compound  space group  system  expt.  theory  remark  highest zone-center phonon frequency [cm⁻¹]
SiF<sub>4</sub>  I-43m  P = 6 GPa  -  r2SCAN+D3(BJ)  without LO-TO splitting  988
CuAg<sub>2</sub>C<sub>3</sub>N<sub>3</sub>S<sub>3</sub>  Cm  -  -  PBEsol  without LO-TO splitting  2165
Ti<sub>2</sub>VPd  P4<sub>2</sub>/mmc  -  -  PET-MAD-S 1.6 (machine-learned potential)  without LO-TO splitting  326
In<sub>3</sub>Al<sub>2</sub>GaSb<sub>6</sub>  C2/m  -  -  PBEsol  without LO-TO splitting  222
TiAuZnGa  Pmmm  -  -  PBEsol  without LO-TO splitting  268
YCuGe  P63mc  -  -  r²SCAN  doubtful; without LO-TO splitting  241
Ba2TlVO6  I4/m  -  -  r²SCAN  doubtful; without LO-TO splitting  749
4H-SiC  P63mc  +3% shear strain between [0001] and [1-100]  unstrained SiC (3C (zinc blende), F-43m): highest zone-centre phonon 797.5 cm⁻¹ (292 K, FTIR reflectance)  PET-OMat-S (machine-learned potential)  without LO-TO splitting  902
MoNiCu  P-6m2  -  -  PBEsol  without LO-TO splitting  299
ordered MgSe<sub>0.5</sub>Te<sub>0.5</sub>  R-3m  -  -  PET-MAD-S 1.6 (machine-learned potential)  without LO-TO splitting  309
BaS<sub>2</sub>  Immm  (010) in-plane biaxial strain of +3.6%, no out-of-plane cell relaxation  BaS2 (C2/c): highest zone-centre phonon 474 cm⁻¹ (nanostructure, Raman)  HSE06  without LO-TO splitting  499
VFeCoGa  F-43m  (001) in-plane biaxial strain of +1.6%, no out-of-plane cell relaxation  -  r²SCAN  doubtful; without LO-TO splitting  245